Compound & Space group & System & measured & Method & Remark & Result \\
\hline
TaSnMo2Se8 & P-6m2 & - & - & r2SCAN & - & calculated band gap 0.00 eV \\
trigonal Co$_{3}$Cu intermetallic & P$\bar{3}$m1 & - & - & PET-OMat-S (machine-learned potential) & - & volume 11.1 Å³/atom \\
PbSiO4 & I-4 & - & - & PBE & - & lowest optical phonon at the zone centre (negative if imaginary) 115.2 cm⁻¹ \\
NbSiC2 & P63mc & - & - & r2SCAN & - & density of states within about 0.4 eV of the Fermi level 0.387 states/eV per atom \\
1T-FeCl$_{2}$ & P$\bar{3}$m1 & 1T-type starting structure, octahedral coordination & FeCl2 (R-3m): saturation moment per atom = 1.467 μB (single crystal, in a saturating field, 4.2 K, saturation magnetisation above the metamagnetic transition) & rev-vdW-DF2 & - & net moment 1.33 μB/atom \\
Ba2AgSb & Fm-3m & +1.12% shear strain between [110] and [001] & - & revPBE+D3(BJ) & without LO-TO splitting & top optical phonon 107 cm-1 \\
monoclinic Na$_{4}$RuPtSb$_{4}$ (sodium ruthenium platinum antimonide) & C2/m & uniaxially strained by +2.25% along [010], zero transverse strain & - & MACE-MPA-0 (machine-learned potential) & - & energy relative to the unstrained cell 1.812 meV/atom; uniaxial stress, positive in tension 0.947 GPa \\
cubic BaTiO$_{3}$ & Pm$\bar{3}$m & (001)-plane biaxial strain: +1% & - & MACE-MPA-0 (machine-learned potential) & - & energy relative to the unstrained cell 2.420 meV/atom; mean in-plane stress, positive in tension 2.896 GPa \\
orthorhombic NbW$_{6}$ intermetallic & Fmmm & - & - & PET-OMat-S (machine-learned potential) & - & volume 16.4 Å³/atom \\
PbAl2SnO6 & I-42m & - & - & r2SCAN & doubtful & hole mass (harmonic mean over directions) 0.808 m_e \\
tetragonal K$_{2}$SbBiO$_{6}$ & P4/mmm & P = 4 GPa & - & revTPSS & - & density of states within about 0.2 eV of the Fermi level 0.215 states/eV per atom \\
trigonal Hf$_{2}$WMo$_{3}$N$_{6}$ (hafnium tungsten molybdenum nitride) & P3m1 & - & - & r²SCAN+rVV10 & - & calculated band gap 0.00 eV \\
tetragonal BaSbPO$_{2}$ & P4/mmm & - & - & LDA & - & density of states within about 0.2 eV of the Fermi level 0.480 states/eV per atom \\
SiPb & I-4m2 & - & - & r2SCAN & - & density of states within about 0.2 eV of the Fermi level 0.445 states/eV per atom \\
orthorhombic HfZrO$_{4}$ (hafnium zirconium oxide) & Pmmn & (001)-plane biaxial strain: +2% & - & PBEsol & without LO-TO splitting & top optical phonon 641 cm-1 \\
ZrNbCN & P4/mmm & - & - & r2SCAN & - & bulk modulus 281 GPa \\
hexagonal TaNbC$_{2}$ (tantalum niobium carbide) & P$\bar{6}$ & +0.75% [0001] uniaxial strain & - & AM05 & - & calculated band gap 0.00 eV \\
AuCu3-type LuGa$_{3}$ & - & - & - & MACE-MPA-0 (machine-learned potential) & without LO-TO splitting & top optical phonon 173 cm-1 \\
rhombohedral Pt$_{4}$Pd intermetallic & R$\bar{3}$m & - & - & EAM (force field) & - & lowest optical phonon at the zone centre (negative if imaginary) 43.09 cm⁻¹ \\
monoclinic Y$_{2}$HfTiO$_{7}$ (yttrium hafnium titanium oxide) & Cm & (010)-plane biaxial strain: -3% & - & HSE03 & - & calculated smallest direct gap 5.645 eV \\
trigonal Co$_{3}$Cu$_{4}$Pt intermetallic & P3m1 & (0001)-plane biaxial strain: +0.8% & - & MACE-MPA-0 (machine-learned potential) & - & energy relative to the unstrained cell 1.702 meV/atom; mean in-plane stress, positive in tension 2.714 GPa \\
orthorhombic Mn$_{3}$Pd intermetallic & Pmm2 & - & - & PET-OMat-S (machine-learned potential) & - & energy of formation 0.08 eV/atom \\
tetragonal Pb$_{2}$ZrHfO$_{6}$ (lead zirconium hafnium oxide) & P4/mmm & - & - & HSE06@PBE & - & calculated band gap 3.51 eV \\
CaF2-type NiSi$_{2}$ & - & - & volume = 13.17 Å³/atom (diffraction) & WC & - & volume 13.1 Å³/atom \\
half-Heusler TiNiSi & - & -0.8% [111] uniaxial strain & - & PBE & - & energy relative to the unstrained cell 0.819 meV/atom; uniaxial stress, positive in tension -2.049 GPa \\
trigonal SnSi$_{5}$ (tin silicide) & P3m1 & (0001)-plane biaxial strain: +0.5% & - & PBE & - & strain normal to the (0001) plane -0.203 % \\
cubic SrTiO$_{3}$ & - & (001)-plane biaxial strain: +1% & - & PET-OMAD-S (machine-learned potential) & - & energy relative to the unstrained cell 2.618 meV/atom; mean in-plane stress, positive in tension 3.495 GPa \\
alpha-B$_{6}$O & - & - & - & PBEsol & - & mean electron mass 0.33 m_e \\
AlB2-type MgB2 & P6/mmm & - & plasma energy = 6.3 eV (in the basal plane, 295 K, ellipsometry and reflectivity), plasma energy = 6.3 eV (roughly, along c, from the spectral weight below 1.7 eV, at room temperature, by ellipsometry and reflectivity, on a single crystal) & PBE & - & density of states within about 0.2 eV of the Fermi level 0.234 states/eV per atom; mean Fermi velocity 8.316 10⁵ m/s; Drude plasma energy (mean over directions) 7.013 eV; Drude plasma energy (in the basal plane) 7.165 eV; Drude plasma energy (along c) 6.699 eV; resistivity times mean free path, ρλ (mean over directions) 9.141 10⁻¹⁶ Ω m² \\
trigonal Sn$_{3}$Si$_{5}$ (tin silicide) & P3m1 & - & - & PBE & - & density of states within about 0.2 eV of the Fermi level 0.070 states/eV per atom \\
Ga4Sn3Pb & I-42m & at 1.5 GPa & - & PBEsol & - & lattice constant a 7.694 Å; lattice constant c 6.106 Å; density 7.737 g/cm³; mean distance to the nearest neighbour 2.805 Å; shortest distance from Sn to its first shell of neighbours 2.782 Å; longest distance from Sn to its first shell of neighbours 3.053 Å \\
rhombohedral Sc$_{4}$AlN$_{5}$ (scandium aluminum nitride) & R$\bar{3}$m & -1% [11$\bar{2}$0] uniaxial strain & - & PBE & - & lattice constant a 3.141 Å; lattice constant c 38.38 Å; density 4.233 g/cm³; mean distance to the nearest neighbour 2.198 Å; shortest distance from Al to its first shell of neighbours 2.120 Å; longest distance from Al to its first shell of neighbours 2.159 Å \\